crystal, space group, system, method, volume [Å3/atom], expt.
Ru3Bi5, P-3, -, r²SCAN+rVV10, 27.4, -
Ga1 Ti2 V1, F-43m, -, r2SCAN, 15.9, -
Os2 V1, I41/amd, -, r2SCAN, 13.9, -
O10 Y6, P21/m, -, r2SCAN, 13.3, -
Ba1 Mn1 O5 Ta1, P-1, -, r²SCAN+U, 13.7, -
As2 Se3 Y4, Cmcm, -, r²SCAN+rVV10, 25.6, -
Hf2 O6 Si1, P2/c, -, r2SCAN, 11.8, -
BaCo2AsP, I4mm, -, r2SCAN, 18.7, -
Hf1 O5 Sr3, P4/mmm, -, r2SCAN, 16.2, -
LiLa3HfTiO9, P-1, -, r2SCAN, 12.8, -
Hf3 Te1, C2/m, spin-restricted, r2SCAN, 27.3, -
Al1 Ge1 Zr6, F4132, -, r2SCAN, 20.9, -
Pt2 Te5 Y2, R-3m, -, r²SCAN+rVV10, 28.8, -
N4 Si2 Ti1, R-3m, -, r2SCAN, 10.5, -
Cu5 Si2, P21/m, -, r2SCAN, 12.3, -
B2 Ca7, Fmm2, -, r2SCAN, 34.1, -
S9 Sc4 Zr5, P-6m2, -, r²SCAN+rVV10, 17.6, -
AgSbO3 (silver antimonate), C2/m, -, r2SCAN, 14.1, "AgSbO3 (Fd-3m): volume = 13.44 Å³/atom (298 K, diffraction)"
Co1 S6 Ti1 W2, Pmmn, -, r²SCAN+rVV10, 16.3, -
B3 Pt1 Zr3, P2/m, -, r2SCAN, 13.8, -
Ba2 O6 Pt1 Si1, P21/c, -, r2SCAN, 15.0, -
Ba1 O4 Zn3, P3121, -, r2SCAN, 13.9, -
Nb5 Si2, P-1, -, r2SCAN, 17.1, -
C1 Co1 F1 O3, P2/c, -, r²SCAN+U+rVV10, 10.1, -
C14 Ca5 Fe4 Mg1 O40, P1, -, r²SCAN+U, 11.7, -
Cu1 Fe4 Ru7 Sn4, P-43m, -, r2SCAN, 14.7, -
Rb2AgFeCl6, I4/m, -, r²SCAN+U+rVV10, 25.5, -
Nb2 O3 V1, P4/mmm, -, r²SCAN+rVV10, 11.8, -
Bi1 F1 Sb1, P21/c, -, r²SCAN+rVV10, 24.7, -
Mo1 O5 Sc2, C2/m, -, r2SCAN, 11.3, -
Lu2O3 (lutetium oxide), C2/m, -, r2SCAN, 15.0, Lu2O3 (I213): volume = 14.02 Å³/atom (diffraction)
Co1 Fe1 Mn2, P4/nmm, -, r2SCAN, 12.7, -